According to DFT (LDA), CdSnSe2 [P4mm] has a volume per atom of 24.9 Å^3/atom.

When Te (P3121) is measured, the C44 is 30.94 GPa (trigonal, single crystal, 298 K), the Poisson's ratio is 0.33 (hexagonal), the longitudinal speed of sound is 2610 m/s, or 2.61 km/s, the transverse speed of sound is 1.41 km/s (polycrystal, 98% dense, ultrasonic pulse-echo) and the Debye temperature is 153 K (low-temperature value). At the PET-OMat-S+D3(BJ) (machine-learned potential) level, trigonal Te [P3121] shows a stiffness matrix element C44 of 36.49 GPa, a Poisson's ratio (Hill) of 0.336, a vL (polycrystal) of 2.791 km/s, a speed of sound (shear waves, polycrystal) of 1.388 km/s and an elastic-constant Debye temperature TD of 145.0 K.